Experimentally, NaBiS2 (alloy, Fm-3m) has a band gap of 1.4 eV (nanostructure, optical absorption). When NaBiS2 (R-3m) is calculated with PW91, the theoretical band gap Eg is 1.41 eV. We ran HSE03 on cubic ZrAlPbLaO6 (F-43m) and found that its theoretical band gap Eg is 4.41 eV. When monoclinic GeSiO4 (Cc) (+1.6% equibiaxial strain in (001)) is calculated with DFT-PBEsol, the theoretical band gap Eg is 4.07 eV. We ran DFT-PBEsol on tetragonal TaGaPb2N4 (P4mm) (at a pressure of 9 GPa) and found that its theoretical band gap Eg is 0.46 eV. We ran DFT-PBE on InScAlN3 (P3m1) (on the lattice of InGaAlN3) and found that its theoretical band gap Eg is 1.44 eV. We ran DFT-PBEsol on rhombohedral Zr3CN (R3c) (biaxially strained by +2% in the (10-10) plane, cell otherwise fixed) and found that its theoretical band gap Eg is 0.00 eV. We ran DFT (LDA) on hexagonal AlInZn4O7 (P6_3/mmc) and found that its theoretical band gap Eg is 1.08 eV. We ran GLLB-SC on triclinic ZrZn4GeSi2N8 (P1) and found that its theoretical band gap Eg is 3.82 eV. We ran GW (G₀W₀@PBE) on tetragonal CaBaF4 (P4/mmm) and found that its theoretical band gap Eg is 9.25 eV. Measurements on unstrained WO3 (phase not stated) find a band gap of 2.6 eV (direct). When WO3 (Pm-3m) (-3% uniaxial strain along [110]) is calculated with B3LYP, the theoretical band gap Eg is 1.98 eV. We ran DFT (LDA) on tetragonal Cu2YLaSb4 (P4mm) (uniaxial strain ε = +2.4% along [100]) and found that its theoretical band gap Eg is 0.00 eV. We ran rev-vdW-DF2 on cubic AlAgLi2 (F-43m) and found that its theoretical band gap Eg is 0.00 eV. When monoclinic ZrGe3O8 (P2/m) is calculated with DFT-PBE, the theoretical band gap Eg is 0.79 eV. Measurements on GaS (P63/mmc) find a band gap of 2.55 eV (derivative of transmittance and reflectance spectra). We ran HSE06@PBE on hexagonal GaS (P-6m2) and found that its theoretical band gap Eg is 2.24 eV. We ran HSE06@PBE on Ca2Mg4AsBi3 (Cm) (-2.4% uniaxial strain along [001]) and found that its theoretical band gap Eg is 1.00 eV. When tetragonal NiMnCo2Fe2 (P4/mmm) is calculated with DFT-PBEsol, the theoretical band gap Eg is 0.00 eV. We ran DFT (LDA) on orthorhombic Hf4CN3 (Cmmm) and found that its theoretical band gap Eg is 0.00 eV. In the lab, MoB (β, Cmcm) at ambient pressure shows a band gap of 0 eV (metallic, no gap). When beta-MoB (Cmcm) (at a pressure of 5 GPa) is calculated with revPBE, the theoretical band gap Eg is 0.00 eV. We ran DFT (LDA) on monoclinic Ti5HfN6 (P2/m) (biaxially strained by -3.6% in the (001) plane, cell otherwise fixed) and found that its theoretical band gap Eg is 0.00 eV. When hexagonal ZrWS2Te2 (P-6m2) (+0.5% equibiaxial strain in (0001)) is calculated with DFT (LDA), the theoretical band gap Eg is 0.00 eV. We ran HSE06@PBE on orthorhombic ZnBeSeTe (Pmm2) (biaxially strained by +3.6% in the (100) plane, cell otherwise fixed) and found that its theoretical band gap Eg is 1.88 eV. When pyrochlore Ta2Pb2O7 (Fd-3m) (at a pressure of 12 GPa) is calculated with DFT-r2SCAN, the theoretical band gap Eg is 1.68 eV. When tetragonal TiZrN2 (P4/mmm) (+1.5% equibiaxial strain in (100)) is calculated with vdW-DF2, the theoretical band gap Eg is 0.00 eV. We ran DFT-PBE on rhombohedral Ga2Li3 (R-3m) (keeping the Li3Al2 lattice) and found that its theoretical band gap Eg is 0.00 eV. When hexagonal Zn3LaPAs2 (P-6m2) is calculated with DFT-PBE (remark: doubtful: so small a gap may close between the k-points), the theoretical band gap Eg is 0.02 eV. We ran r²SCAN+SOC on a sheet of GeBi2Te4 (+2% biaxial strain in its plane) and found that its theoretical band gap Eg is 0.00 eV. When tetragonal Sc3Si2N3O4 (I-4m2) (at a pressure of 5 GPa) is calculated with TPSS, the theoretical band gap Eg is 1.50 eV. Experimentally, GaP (P63mc) has a band gap of 2.19 eV (nanostructure, film, 10 K, photoluminescence excitation). When wurtzite GaP (P6_3mc) (applied [11-20]–[0001] shear of +2.4%) is calculated with HSE06@PBE, the theoretical band gap Eg is 2.00 eV. When trigonal AlIn2As3 (P3m1) is calculated with GW (G₀W₀@PBE), the theoretical band gap Eg is 0.66 eV. When monoclinic PtZrS4 (P2/m) is calculated with WC, the theoretical band gap Eg is 0.51 eV. We ran DFT-PBEsol on cubic MoSe3 (Pm-3m) and found that its theoretical band gap Eg is 0.00 eV. We ran LAK on orthorhombic Al3GaInAs5 (Imm2) and found that its theoretical band gap Eg is 1.83 eV.